First-principles data

- tetragonal FeIr6Co (P4/mmm): PBE (remark: not the ground state; doubtful) volume per atom 13.8 Å^3/atom
- orthorhombic GeSi2O6 (C222), -2.4% isotropic strain within the (001) plane: PBEsol volume per atom 14.4 Å^3/atom
- hexagonal AuScO2 (P63/mmc), +1.5% isotropic strain within the (0001) plane: revPBE volume per atom 14.8 Å^3/atom
- trigonal Mg2ZnO3 (P-3m1), +3% isotropic strain within the (0001) plane: PET-OMat-S (machine-learned potential) volume per atom 10.3 Å^3/atom
- Heusler Rh2CuSn, +2.4% isotropic strain within the (001) plane: PBEsol volume per atom 14.8 Å^3/atom [measured: unstrained Rh2CuSn (Fm-3m): volume = 14.51 Å³/atom (diffraction)]
- rhombohedral Sc4YN5 (R-3m): PBE volume per atom 12.1 Å^3/atom
- orthorhombic FeCoPdAu (Pmmm): SevenNet-0 (machine-learned potential) volume per atom 14.2 Å^3/atom
- polar orthorhombic ZrO2: PET-OMAD-S (machine-learned potential) volume per atom 11.2 Å^3/atom [measured: volume = 11.28 Å³/atom (diffraction)]
- ZnO (F-43m): PET-MAD-S 1.6 (machine-learned potential) volume per atom 11.8 Å^3/atom [measured: ZnO (P63mc): volume = 11.90 Å³/atom (293 K, diffraction)]
- hexagonal MoP: optB88-vdW volume per atom 14.7 Å^3/atom [measured: volume = 14.35 Å³/atom (diffraction)]
- orthorhombic TiTaAl4 (Amm2), +2% isotropic strain within the (010) plane: PET-OMAD-S (machine-learned potential) volume per atom 16.0 Å^3/atom
- C15 GdPt2: PET-OMat-S (machine-learned potential) volume per atom 19.2 Å^3/atom [measured: volume = 18.54 Å³/atom (diffraction)]